B20 MnSi [P2₁3, cubic], double counting: fixed, bands: r2scan, kelvin: 600 by r2SCAN+DMFT at 600 K with a fixed double counting -> smaller of the magnetic-ion shares of the valence and conduction band edge states in DMFT, taken as 0 when no gap exists or a wide band sets it 0.00 %
YC [Pccn, orthorhombic] by r2SCAN+rVV10 -> net spin moment 0.0 μB/atom
Hf₄Mn₂In₅ [P2/m, monoclinic] by DFT (r2SCAN) -> bulk modulus K 92 GPa
Cu₂O(SeO₄) [Fddd, orthorhombic] by DFT (r2SCAN) -> calculated minimum direct energy gap 1.05 eV
ScZrVFe₃ [P6₃mc, hexagonal], double counting: fixed, bands: pbesol, kelvin: 600 by PBEsol+DMFT at 600 K with a fixed double counting -> smaller of the magnetic-ion shares of the valence and conduction band edge states in DMFT, taken as 0 when no gap exists or a wide band sets it 0.00 %
Fr₂KInCl₆ [Fm-3m, cubic] by HSEsol -> calculated electronic band gap 5.1 eV
Ca₂ScSbO₆ [P2₁/c, monoclinic] by hybrid DFT (HSE06) -> calculated minimum direct energy gap 5.98 eV
VCuSi [I4/mmm, tetragonal] by DFT (r2SCAN) -> density 6.29 g/cm³, E_hull (compound itself excluded from the hull) 82 meV/atom, cohesive energy Ec 4.71 eV/atom, DOS(EF) 0.30 per eV per atom
CuTaO₃ [R-3c, rhombohedral] by r2SCAN+U+rVV10 -> calculated minimum direct energy gap 1.64 eV; vs expt.: band gap = 2.23 eV (powder, diffuse reflectance)
ThC [R-3m, rhombohedral] by DFT (r2SCAN) -> shear modulus 56 GPa, modulus of elasticity 148 GPa
ZrSe4 [P21] by r2SCAN+rVV10 -> density 5.52 g/cm³, E_hull (compound itself excluded from the hull) 14 meV/atom, cohesive energy Ec 4.34 eV/atom
TiNb₂Fe₄Al [P4/mmm, tetragonal], double counting: fixed, bands: pbesol, kelvin: 600 by PBEsol+DMFT at 600 K with a fixed double counting -> smaller of the magnetic-ion shares of the valence and conduction band edge states in DMFT, taken as 0 when no gap exists or a wide band sets it 0.00 %